Calculated properties

1. orthorhombic ClKO3(100) (space group #62), 20.7 Å thin film: PBEsol EA 1.20 eV
2. monoclinic Ga2O3(100), 6.0 Å thin film: PBE0@PBE EA 4.05 eV; vs expt.: electron affinity 4 eV (single crystal, (100) face, photoemission spectroscopy)
3. rhombohedral Bi2Te3 (space group #166), atomically thin sheet, number of layers: 2: MS2 EA 4.46 eV; vs expt.: Bi2Te3 (R-3m): electron affinity 5.2 eV
4. monoclinic Mo3S5Se (space group #8), atomically thin sheet, 1 monolayer: LDA (remark: doubtful) EA 4.22 eV
5. MgTa2O6 (space group P42/mnm), (001) surface, 18.4 Å film: PBE EA 4.74 eV
6. orthorhombic Ge3Si2Sn(010) (space group #44), d_slab = 6.1 Å, hydrogen termination: HSE06@PBE EA 3.01 eV
7. polar orthorhombic HfO2(010) (space group #29), 10.1 Å thin film: PBE EA 3.48 eV; vs expt.: HfO2 (phase not stated): electron affinity 2.5 eV
8. thenardite (Na2O4S), (010) facet, 4.9 Å thin film: PBEsol EA 1.82 eV
9. AlSb (space group F-43m), (110) surface, 13.1 Å film: r2SCAN EA 4.22 eV; vs expt.: electron affinity 3.65 eV (single crystal, (110) face, photoelectric threshold minus gap)
10. Cr3AlO4Cl4, sheet: LDA EA 4.99 eV
11. InSb(110), 11.5 Å thin film: PBEsol EA 3.98 eV; vs expt.: electron affinity 4.59 eV (single crystal, (110) face, photoelectric threshold minus gap)
12. zinc-blende Si0.5Ge0.5(110), d_slab = 7.9 Å, hydrogen termination: PBEsol EA 3.39 eV
13. monoclinic ordered Sb2S0.5Se0.5Te2 (space group #6), atomically thin sheet, number of layers: 2: r2SCAN+D4 (remark: doubtful) EA 5.06 eV
14. rock-salt FK(110), 9.4 Å thin film: r2SCAN EA 0.42 eV
15. rhombohedral Sb2Se2Te (space group #160), atomically thin sheet, number of layers: 3: HSE06 (remark: doubtful) EA 5.57 eV
16. MgCdSe2 (space group P63mc), (10-10) surface, 7.5 Å film: RPBE EA 4.10 eV
17. 1T-HfSe2 (space group P-3m1), sheet, 1 layer: PBE0@PBE EA 4.31 eV
18. monoclinic ordered Hf0.5Zr0.5S2 (space group #10), atomically thin sheet, number of layers: 2: PBE+D3(BJ) EA 5.32 eV
19. CaMgTe2 (space group P3m1), (11-20) surface, 11.8 Å film: PBEsol EA 2.89 eV
20. AlN(11-20), 4.7 Å thin film: HSE06@PBE EA 2.96 eV; vs expt.: AlN (P63mc): electron affinity 1.9 eV
21. orthorhombic ordered NbAs0.5P0.5(010) (space group #44), 3.4 Å thin film: r2SCAN EA 4.78 eV
22. defect stannite Ga2S4Zn(101), 18.6 Å thin film: PBE EA 4.32 eV
23. ordered Al0.75Ga0.25Te0.25Se0.25S0.5, atomically thin sheet: PBEsol (remark: doubtful) EA 3.91 eV
24. orthorhombic AsClFe(010) (space group #31), 17.2 Å thin film: PBEsol (remark: doubtful) EA 4.73 eV
25. alpha-cristobalite O2Si(100) (space group #92), 10.1 Å thin film: PBEsol EA 4.75 eV; vs expt.: O2Si (amorphous): electron affinity 0.9 eV (300 K, approximate)
26. matlockite-type BrFSr(100) (space group #129), 8.3 Å thin film: PBEsol EA 1.63 eV
27. AgGaO2 (space group I-42d), (110) surface, 3.6 Å film: PBEsol EA 4.50 eV
28. θ-Al2O3(001), 16.5 Å thin film: PBE EA 3.75 eV; vs expt.: Al2O3 (phase not stated): electron affinity 1 eV
29. Ge3O9Sb2, atomically thin sheet: revTPSS EA 2.11 eV
30. ZnTe (space group F-43m), (110) surface, 8.7 Å film: PBEsol EA 3.50 eV; vs expt.: ZnTe (cubic, F-43m): electron affinity 3.5 eV
31. rhombohedral Bi2Se3 (space group #166), atomically thin sheet, 1 monolayer: PBE+D3 EA 4.99 eV
32. trigonal GaIn2Sb3(11-20) (space group #156), 6.8 Å thin film: PBEsol EA 4.56 eV